DFT results

cubic CsH (Pm-3m, no. 221), +2% biaxial strain in the (111) plane by HSE06 -> calculated smallest valence-to-conduction band gap at the same k-point 3.560 eV; vs measured: CsH (Fm-3m): band gap 4.4 eV (at zero pressure)
K3AsP2 (C2/c), +1.6% uniaxial strain along [100], other dimensions held by HSE06 -> calculated smallest valence-to-conduction band gap at the same k-point 1.242 eV
C4H3FeO4P (Cc) by rVV10 -> calculated smallest valence-to-conduction band gap at the same k-point 3.044 eV
SiGe5O12 (Cm), at 4.5 GPa by GW (G₀W₀@HSE06) -> calculated smallest valence-to-conduction band gap at the same k-point 7.346 eV
orthorhombic ZnSiP2 (Pna21, no. 33), -1.5% uniaxial strain along [100] by HSE06 -> calculated smallest valence-to-conduction band gap at the same k-point 2.063 eV, median optical transition energy 5.543 eV, energy relative to the unstrained structure 2.122 meV atom⁻¹, axial stress under uniaxial loading (tensile positive) -2.276 GPa; vs measured: unstrained ZnSiP2 (I-42d): smallest direct gap 3.03 eV (80 K, thermoreflection)
CdHgZn4O6 (P3m1) by HSE06 -> calculated smallest valence-to-conduction band gap at the same k-point 0.547 eV
Mg2Cd5Se7 (R3m) by r2SCAN -> calculated smallest valence-to-conduction band gap at the same k-point 1.415 eV
In3Al2Sb5 (R3m) by M08-SO -> calculated smallest valence-to-conduction band gap at the same k-point 2.064 eV, median optical transition energy 5.041 eV
tetragonal MgC2 (P42/mnm, no. 136), +1.5% biaxial strain in the (110) plane, other dimensions held by r²SCAN50 -> calculated smallest valence-to-conduction band gap at the same k-point 6.687 eV
hexagonal ZnAt2 (P63mc, no. 186) by HSE06 -> calculated smallest valence-to-conduction band gap at the same k-point 2.243 eV
Ga5As2Sb3 (I-4m2), +2.4% uniaxial strain along [110] by GW (G₀W₀@r²SCAN) -> calculated smallest valence-to-conduction band gap at the same k-point 0.807 eV
vacancy-ordered double perovskite Cs2PtCl6, +1.6% uniaxial strain along [110], other dimensions held by GW (G₀W₀@r²SCAN) -> calculated smallest valence-to-conduction band gap at the same k-point 4.591 eV; vs measured: unstrained Cs2PtCl6 (Fm-3m): optical gap 2.16 eV (powder)